First-principles data

crystal & symmetry & system & expt. & method & remark & atomic volume [Å3/atom] \\
\hline
Ag$_{12}$In$_{3}$Sn & #123 & - & - & r²SCAN & - & 18 \\
cubic Laves phase NbCo$_{2}$ & - & ε_[111] = -3.6%, uniaxial & unstrained NbCo2 (Fd-3m): volume = 12.95 Å³/atom (diffraction) & PET-MAD-S 1.6 (machine-learned potential) & - & 12 \\
Mg$_{2}$Ag$_{3}$Cd$_{3}$ & #187 & ε_[1$\bar{1}$00] = +0.8%, uniaxial & - & r²SCAN & - & 19 \\
Lu2IrCo & P4/mmm & - & - & MS-PBEl & - & 18 \\
La$_{2}$Ga$_{2}$In$_{2}$O & #139 & - & - & HSE & - & 25 \\
TaRh$_{2}$Co & #40 & - & - & HSE12 & doubtful: the cells may be in different spin or electronic states, so their differences needn't come from the stated change & 13 \\
Ge2Sb2Se5 & P-3m1 & +1% uniaxial strain along [1-100] & - & rev-vdW-DF2 & - & 25 \\
PtTe2 & P-3m1 & -1% biaxial strain in the (0001) plane & unstrained PtTe2 (P-3m1): volume = 24.43 Å³/atom (diffraction) & OFR2 & - & 25 \\
PdSe2 & Pa-3 & - & PdSe2 (Pbca): volume = 21.20 Å³/atom (diffraction) & vdW-DF-cx & - & 20 \\
Ag$_{3}$AuSb$_{4}$Te$_{4}$ & #1 & P1 ordered phase & - & GGA-PBEsol & - & 26 \\
SrGaSiH & #156 & (10$\bar{1}$0) plane strained biaxially by -2.4% & unstrained SrGaSiH (P3m1): volume = 19.00 Å³/atom (diffraction) & SOGGA & - & 17 \\
Pb$_{5}$SnSe$_{4}$Te$_{2}$ & #6 & - & - & PET-MAD-S 1.6 (machine-learned potential) & - & 31 \\
Y$_{3}$Pd$_{3}$Al$_{2}$Cd & #38 & - & - & PET-OMat-S (machine-learned potential) & - & 21 \\
Cd$_{2}$ZnSSe$_{2}$ & #36 & - & - & Stillinger-Weber (force field) & - & 25 \\
Ti4O5 & I4/m & -1% biaxial strain in the (100) plane & - & r²SCAN & - & 10 \\
Y$_{2}$Cu$_{4}$As$_{5}$ & #139 & - & - & HSE & - & 18 \\